compound & space group & case & method & result & experimental value \\
\hline
CdClF & R-3m & - & r²SCAN+rVV10 & bulk modulus B 32 GPa & - \\
Y2Mo3O12 & Pba2 & Sn on Mo's site & the study of a defect (r²SCAN, against HSE06's band edges) & defect formation energy for a midgap Fermi level, minimized over the allowed atomic chemical potentials 4.34 eV & - \\
Ba2F6Zn & I4/mmm & - & hybrid DFT (HSE06) & mean atomic volume 15.4 Å³/atom & - \\
B2O6Sr3 & R-3c & - & DFT (r2SCAN) & mean atomic volume 13.5 Å³/atom & volume 13.48 Å³/atom (diffraction) \\
Al4C4Si & P6_3mc & - & r²SCAN+rVV10 & density 3.05 g/cm3; ΔE vs. competing phases 51 meV atom⁻¹; energy of cohesion 5.83 eV atom⁻¹ & density 3.03 g/cm³ (hexagonal) \\
wolframite InTaO4 & P2/c & - & B3LYP & mean atomic volume 12.4 Å³/atom & volume 11.98 Å³/atom (diffraction) \\
Heusler Ni2ScSn & Fm-3m & (110)-oriented surface, spin-restricted & DFT (r2SCAN) & WF 3.91 eV & - \\
As4BeMgSn2 & I-4 & - & DFT (r2SCAN) & bulk modulus B 60 GPa & - \\
TlGaSe2 & I4/mcm & - & G0W0@r²SCAN, before the exciton & theoretical fundamental gap from G0W0 without electron–hole interaction 1.46 eV & - \\
Mg7NiO48Ta16 & Fmmm & (113)-oriented surface & DFT (r2SCAN) & surface energy 1.57 J/m² & - \\
orthorhombic Cu2GeSe3 & - & - & r²SCAN+rVV10 & mean atomic volume 21.3 Å³/atom & Cu2GeSe3 (Cc): volume 21.48 Å³/atom (293 K, diffraction) \\
AlSbTa6 & Pm-3 & (100)-oriented surface, slab: large & DFT (r2SCAN) & meta-GGA (r2SCAN) adsorption energy for *O -3.228 eV & - \\
Ba2PrSbO6 & R-3 & - & DFT (r2SCAN) & density 6.57 g/cm3; ΔE vs. competing phases -80 meV atom⁻¹ & Ba2PrSbO6 (Fm-3m): density 6.676 g/cm³ \\
CoGeSc & Pnma & (101)-oriented surface, spin-restricted & DFT (r2SCAN) & surface energy 1.45 J/m² & - \\
Ba6HORb2Sb5 & I4/mcm & - & hybrid DFT (HSE06) & theoretical band-gap energy 1.47 eV & - \\
B4Ta3Ti & Pmm2 & (111)-oriented surface & DFT (r2SCAN) & surface energy 3.35 J/m² & - \\
CaScIn6 & P4/mmm & - & DFT (r2SCAN) & shear modulus μ 26 GPa; Young's modulus 66 GPa & - \\
NiRh3 & I4/mmm & (111) surface & DFT (PBEsol) & WF 4.96 eV & - \\
Co3Mn2Si & Cmmm & - & DFT (r2SCAN) & largest atomic magnetic moment 3.29 μB; magnetic polarization J 1.59 T; abs((N_↑ − N_↓)/(N_↑ + N_↓)) at E_F 72 %; lowest energy among non-FM spin configurations, referenced to FM 41 meV per magnetic atom & - \\
beta-CoCsO2 & - & (010)-oriented surface & r²SCAN+U & energy change upon H2O adsorption on a metal or metalloid ion -0.82 eV; energy change upon NH3 adsorption on a metal or metalloid ion -0.41 eV; adsorption energy difference (H2O minus NH3) at a metal or metalloid cation site -0.41 eV & - \\
In4LaPd & Cmcm & (010)-oriented surface & DFT (r2SCAN) & WF 4.09 eV & - \\
BaIn2P2 & P6_3/mmc & - & hybrid DFT (HSE06) & theoretical band-gap energy 0.79 eV & - \\
Bi8O28ScTa4Y3 & P2/m & - & r²SCANh & E_f -2.45 eV atom⁻¹ & - \\
C3La2Th2 & R-3m & - & DFT (r2SCAN) & E_f -0.35 eV atom⁻¹ & - \\